DFT results

With r²SCAN, we obtain for LiCdPO4 (I-4) (-1.6% biaxial strain parallel to (110)) a calculated band-gap energy of 3.70 eV.
With r2SCAN+D3(BJ), we obtain for As2Se3 (C2/m) (ε_[001] = +2%, uniaxial) (remark: doubtful: the k-points may have missed a band edge, or a crossing of bands) a calculated band-gap energy of 0.61 eV. Measurements on unstrained As2Se3 (amorphous) find an optical gap of 1.8 eV (bulk glass).
Calculations on GaAlNAs (P3m1) with HSE03 yield a calculated band-gap energy of 0.00 eV.
With HSE06@PBE, we obtain for In2GaAlN4 (I-4) a calculated band-gap energy of 1.88 eV.
With HSE06, we obtain for Sc8InGaAl2N12 (P-1) a calculated band-gap energy of 1.87 eV.
Calculations on TaNbCo3Ga (P-6m2) (ε_[0001] = -1.6%, uniaxial) with r²SCAN yield a calculated band-gap energy of 0.00 eV.
Calculations on ordered Si0.5Ge2.5N4 (Pm) (ε_[010] = -1.5%, uniaxial) with LDA yield a calculated band-gap energy of 2.63 eV.
With GW (G0W0@PBE), we obtain for rutile SnO2 (P4_2/mnm) a calculated band-gap energy of 2.44 eV. Experimentally, it has a band gap of 3.62 eV (300 K).
With RPBE, we obtain for GeMg2Se3 (P-3m1) a calculated band-gap energy of 1.15 eV.
With PBEsol, we obtain for Mn2SiB (Pmn2_1) a calculated band-gap energy of 0.00 eV.
With PBE0@PBE, we obtain for w-BN (P6_3mc) a calculated band-gap energy of 7.24 eV. Measurements on BN (hexagonal, P63/mmc) find a band gap of 6.4 eV (approximate).
Calculations on ScLaBiFeO6 (R3) with PBE0 (remark: not the ground state) yield a calculated band-gap energy of 4.25 eV.
With HSE06, we obtain for ScNbO4 (Cmmm) a calculated band-gap energy of 3.48 eV. Measurements on ScNbO4 (monoclinic wolframite-type, P2/c) find a band gap of 4.8 eV (powder, UV-vis diffuse reflectance).
Calculations on ordered Cs0.5Rb0.5Br (P4/mmm) with PBE yield a calculated band-gap energy of 4.27 eV.
With LDA, we obtain for RhNiCu (I4mm) (+2% biaxial strain parallel to (001)) a calculated band-gap energy of 0.00 eV.
With HSEsol, we obtain for CdTi2SnO6 (R3) a calculated band-gap energy of 2.31 eV.
With PBEsol+D3(BJ), we obtain for SrGa2Al2 (Imm2) a calculated band-gap energy of 0.00 eV.
With HSEsol, we obtain for BiSbSe2Te (R3m) a calculated band-gap energy of 0.64 eV. When BiSbSe2Te (alloy, R-3m) is measured, the band gap is 0.26 eV (5 K, onset of infrared transmittance).
Calculations on an ultrathin sheet of BiTeI (in-plane strain: +2%, biaxial) with PBEsol+SOC (remark: doubtful: the k-points may have missed a band edge, or a crossing of bands) yield a calculated band-gap energy of 0.81 eV.
With revTPSS, we obtain for a sheet of Sb4Se3Te3 a calculated band-gap energy of 0.61 eV.
With r²SCAN, we obtain for T′-La2CuO4 (I4/mmm) (at 2 GPa) a calculated band-gap energy of 0.00 eV.
With HSE06@PBE, we obtain for Na3LiS4 (P-6m2) (-1% uniaxial strain along [0001]) a calculated band-gap energy of 2.27 eV.
With PBEsol, we obtain for HfTiN (Cmmm) (ε_[010] = +1.2%, uniaxial) a calculated band-gap energy of 0.00 eV.
Calculations on GaAlPSb (P3m1) with HSE06@PBE yield a calculated band-gap energy of 0.95 eV.